Simulation summary

scandium indium aluminum nitride (ScInAlN3) (space group P3m1, #156) by GW (G₀W₀@PBEsol) -> calculated smallest direct gap 3.582 eV
Al2 B1 P3 (space group P3m1, #156), biaxial ε∥ = -1.6%, (0001) plane by DFT-PBEsol (remark: without LO-TO splitting) -> highest optical phonon frequency at Γ 706 cm-1
gallium scandium nitride (GaScN2) (space group R3m, #160), fixed GaAlN2 cell by DFT-PBE (remark: doubtful) -> hole effective mass (harmonic mean over directions) 1.883 m_0
WMoIrAg (space group Pmm2) by rVV10 -> near-Fermi-level density of states (DOS, window half-width ≈ 0.2 eV) 0.733 states/eV per atom, average electron speed at the Fermi level 3.742 10⁵ m/s
hcp Mg (space group P63/mmc) by DFT-PBE -> near-Fermi-level density of states (DOS, window half-width ≈ 0.2 eV) 0.418 states/eV per atom, average electron speed at the Fermi level 9.971 10⁵ m/s
TiSiC2 (space group P-4m2) by DFT-r2SCAN (remark: doubtful: it includes the strain energy of another functional's geometry) -> E_form -0.17 eV/atom
frankdicksonite (BaF2) by LDA (VWN) -> calculated energy gap 6.58 eV [measured: band gap = 10.6 eV (probably a direct gap, at 298 K, by two-photon absorption)]
C1 Hf1 N1 Ti1 (space group P3m1, #156) by DFT-r2SCAN -> electron-phonon resistivity at 300 K 34.3 μΩ cm